WMo5N3 (#156); r2SCAN meta-GGA; lattice constant a: 2.879 Å; lattice constant c: 15.01 Å; density: 10.88 g/cm³; mean distance to the nearest neighbour: 2.147 Å; shortest distance from N to its first shell of neighbours: 2.142 Å; longest distance from N to its first shell of neighbours: 2.164 Å
spinel CuCr2Se4, -1.5% [111] uniaxial strain; GGA-PBEsol; lattice constant a: 10.21 Å; density: 6.040 g/cm³; mean distance to the nearest neighbour: 2.378 Å; shortest distance from Cr to its first shell of neighbours: 2.479 Å; longest distance from Cr to its first shell of neighbours: 2.483 Å; mean transverse strain: 0.510 %; vs lab value: unstrained CuCr2Se4 (Fd-3m): a = 10.335 Å (powder, X-ray diffraction); unstrained CuCr2Se4 (spinel, Fd-3m): density = 5.818 g/cm³ (ceramic, X-ray density)
AgSbSe (Pnma), +0.8% uniaxial strain along [001]; HSE06 hybrid DFT; lattice constant a: 12.89 Å; lattice constant b: 4.312 Å; lattice constant c: 6.429 Å; density: 5.735 g/cm³; mean distance to the nearest neighbour: 2.587 Å; shortest distance from Sb to its first shell of neighbours: 2.552 Å
LiLa2RuO6 (#12); HSE06 hybrid DFT; lattice constant a: 9.631 Å; lattice constant b: 5.482 Å; lattice constant c: 5.594 Å; density: 6.635 g/cm³; mean distance to the nearest neighbour: 2.032 Å; β of the conventional cell: 125.3 °
Mg2Hg2SSe3 (R3m), +0.75% uniaxial strain along [1-100]; HSE06 hybrid DFT; lattice constant a: 4.266 Å; lattice constant c: 41.38 Å; density: 5.522 g/cm³; mean distance to the nearest neighbour: 2.568 Å; shortest distance from Se to its first shell of neighbours: 2.579 Å; longest distance from Se to its first shell of neighbours: 2.672 Å
BaSr2CaTe4 (#10); GGA-PBEsol; lattice constant a: 8.124 Å; lattice constant b: 4.693 Å; lattice constant c: 8.127 Å; density: 4.905 g/cm³; mean distance to the nearest neighbour: 3.288 Å; β of the conventional cell: 109.5 °
CaF2-type PtAl2, +1% [111] uniaxial strain; r2SCAN meta-GGA; lattice constant a: 5.908 Å; density: 8.023 g/cm³; mean distance to the nearest neighbour: 2.555 Å; shortest distance from Pt to its first shell of neighbours: 2.555 Å; longest distance from Pt to its first shell of neighbours: 2.568 Å; mean transverse strain: -0.325 %; vs lab value: unstrained PtAl2 (Fm-3m): density = 7.963 g/cm³ (X-ray); unstrained PtAl2 (fluorite, Fm-3m): a = 5.91 Å (298 K)
CTe2 (#136), pressure: 0.5 GPa; r2SCAN+D3(BJ); lattice constant a: 5.777 Å; lattice constant c: 6.099 Å; density: 4.360 g/cm³; mean distance to the nearest neighbour: 1.899 Å; mean distance from the Te site to its first shell of neighbours: 1.899 Å
SbAl4PAs4 (#44), pressure: 6 GPa; r2SCAN meta-GGA; lattice constant a: 3.902 Å; lattice constant b: 3.911 Å; lattice constant c: 29.45 Å; density: 4.141 g/cm³; mean distance to the nearest neighbour: 2.410 Å; shortest distance from Sb to its first shell of neighbours: 2.718 Å
In2GaSb3 (#12), C2/m ordering; r2SCAN meta-GGA (remark: doubtful: the k-mesh, or the interpolation on it, may be too coarse); lattice constant a: 7.251 Å; lattice constant b: 12.57 Å; lattice constant c: 7.421 Å
Y2Co4Si3P (#99), in the ferromagnetic phase; GGA-PBEsol; lattice constant a: 3.819 Å; lattice constant c: 9.572 Å; density: 6.288 g/cm³; mean distance to the nearest neighbour: 2.379 Å
LaYAl2O6 (#44); r2SCAN meta-GGA; lattice constant a: 5.297 Å; lattice constant b: 7.481 Å; lattice constant c: 5.318 Å; density: 5.954 g/cm³; mean distance to the nearest neighbour: 1.983 Å; shortest distance from Al to its first shell of neighbours: 1.892 Å